{"formula": "WS2", "sg": "P63/mmc", "case": "at 1 GPa", "xc": "GW (G0W0@LDA)", "remark": "doubtful: the k-points may have missed a band edge, or a crossing of bands", "calculated smallest direct gap [eV]": 2.565, "expt.": "WS2 (P63/mmc): smallest direct gap = 1.97 eV (roughly, as the A exciton's energy, at an unstated temperature, by spectroscopic ellipsometry, on exfoliated multilayer flakes)"}
{"formula": "MgAg2SiS4", "sg": "P1, triclinic", "xc": "PBEsol", "density [g/cm³]": 3.902, "mean distance to the nearest neighbour [Å]": 2.260, "lattice constant a [Å]": 6.720, "lattice constant b [Å]": 6.782, "lattice constant c [Å]": 7.832}
{"formula": "WMo3", "sg": "P2/m, monoclinic", "case": "+1.5% biaxial strain in the (001) plane", "xc": "BLYP", "density of states within about 0.2 eV of the Fermi level [states/eV per atom]": 0.623}
{"formula": "W2SSe3", "case": "free-standing 2D crystal", "xc": "PBEsol", "mean distance to the nearest neighbour [Å]": 2.460, "height between the outermost atoms [Å]": 3.398, "lattice constant a [Å]": 3.239, "lattice constant b [Å]": 5.605, "mean distance from the W site to its 6 nearest neighbours [Å]": 2.493}
{"formula": "YAgOS", "sg": "R3m, rhombohedral", "xc": "PBEsol", "volume [Å³/atom]": 17.0}
{"formula": "WVSe4", "sg": "P-6m2, hexagonal", "case": "on the lattice of WMoSe4", "xc": "HSE06", "largest spin moment on one atom [μB]": 1.283}
{"formula": "CrFeAs", "sg": "P-62m, hexagonal", "xc": "PBE", "remark": "not the ground state", "density of states within about 0.2 eV of the Fermi level [states/eV per atom]": 0.922, "spin polarisation near the Fermi level [%]": 26.29, "largest spin moment on one atom [μB]": 2.386, "expt.": "ordered moment = 1.38 μB (single crystal, for Cr, 2.5 K, single-crystal neutron diffraction)"}
{"formula": "Cd2MgZnTe4", "sg": "Aem2, orthorhombic", "xc": "PBE", "volume [Å³/atom]": 34.0}
{"formula": "PbSiSb2", "sg": "R3m", "xc": "PBE", "density of states within about 0.2 eV of the Fermi level [states/eV per atom]": 0.293, "mean Fermi velocity [10⁵ m/s]": 4.513}
{"formula": "Bi4SeTe5", "sg": "Cm", "case": "at 4 GPa", "xc": "r2SCAN+D4", "calculated band gap [eV]": 0.00}
{"formula": "Hf2TiNiSi4", "sg": "Pm, monoclinic", "xc": "r2SCAN", "lattice constant a [Å]": 5.036, "lattice constant b [Å]": 3.700, "lattice constant c [Å]": 6.825, "density [g/cm³]": 7.647, "mean distance to the nearest neighbour [Å]": 2.432, "β of the conventional cell [°]": 100.5}
{"formula": "RbBiV2O7", "sg": "Pmc21, orthorhombic", "xc": "PBE+U", "largest spin moment on one atom [μB]": 0.000}
{"formula": "B2AlAsSb2", "sg": "P3m1", "xc": "PBEsol", "formation energy [eV/atom]": 0.17}
{"formula": "Sr2CoMnO5", "sg": "Ima2, orthorhombic", "xc": "PBE+U", "calculated gap between filled and empty bands at the mesh's k-points, which can be wider than the band gap (0 if under 0.1 eV) [eV]": 0.00}
{"formula": "InGa2AlO6", "sg": "R3, rhombohedral", "case": "-1.5% uniaxial strain along [1-100]", "xc": "PBE", "lattice constant c [Å]": 13.87, "density [g/cm³]": 5.995, "mean distance to the nearest neighbour [Å]": 1.948, "shortest distance from Al to its first shell of neighbours [Å]": 1.916, "longest distance from Al to its first shell of neighbours [Å]": 1.968, "mean transverse strain [%]": 0.478}
{"formula": "orthorhombic tridymite (silicon(IV) oxide)", "sg": "C2221, orthorhombic", "case": "+1.2% uniaxial strain along [100]", "xc": "HSE06@PBE", "calculated band gap [eV]": 7.30, "expt.": "unstrained SiO2 (phase not stated): band gap = 9.0 eV (300 K)"}